First-principles data

* K5NbO5 (#15): HSE06 calculated bandgap energy 4.19 eV
* Mg2Ti3O8 (#212): HSEsol calculated bandgap energy 5.28 eV
* ZrTaGa4 (#47): r2SCAN calculated bandgap energy 0.00 eV
* Cs2ZrSnTe4 (#57): r2SCAN+rVV10 calculated bandgap energy 0.98 eV
* Ag2HgGeTe4 (#82): HSE06 calculated bandgap energy 0.55 eV
* Cu2In3 (P-3m1): r2SCAN calculated bandgap energy 0.00 eV
* In2O (P63mc), no spin: r2SCAN+rVV10 calculated bandgap energy 0.00 eV
* Cd3ZnO4 (Pmn21): DD-RSH-CAM with spin-orbit coupling calculated bandgap energy 1.91 eV; vs measured: Cd3ZnO4 (alloy, Fm-3m): optical gap 2.8 eV
* BaLaZnFeO5 (#99): HSE06 calculated bandgap energy 2.17 eV
* Ta2Ru3 (#139): r2SCAN calculated bandgap energy 0.00 eV
* Ba3Cu2Sc2O5Te2 (I4/mmm): HSE06 calculated bandgap energy 2.31 eV
* Sr6CdZr(BO3)6 (R-3): r2SCAN calculated bandgap energy 4.76 eV
* KLiAu (P4/nmm): PBEsol calculated bandgap energy 0.00 eV
* cassiterite (SnO2): DD-RSH-CAM with spin-orbit coupling calculated bandgap energy 4.23 eV; vs measured: band gap 3.6 eV (300 K, optical)
* Bi2Zn3S6 (#217): HSE06 calculated bandgap energy 3.27 eV
* GeWO4 (P21/c): PBEsol calculated bandgap energy 1.87 eV
* Rb2Cu2HfSe4 (P42/mcm): HSE06 calculated bandgap energy 2.81 eV
* CsNaGe2O5 (#14): HSE06 calculated bandgap energy 4.92 eV
* cubic perovskite NaMgF3: HSE06 calculated bandgap energy 8.35 eV
* LiMgGa3SiTe2Se6 (#1): HSE06 calculated bandgap energy 2.84 eV
* K2MoTeF12 (#1): G0W0 with spin-orbit coupling calculated bandgap energy 5.34 eV
* orthorhombic SiS2 (#72): HSE06 calculated bandgap energy 3.85 eV
* Zr3In2C2Bi2 (#166): r2SCAN calculated bandgap energy 0.00 eV
* full-Heusler Ru2ZrSn: HSE06 calculated bandgap energy 0.48 eV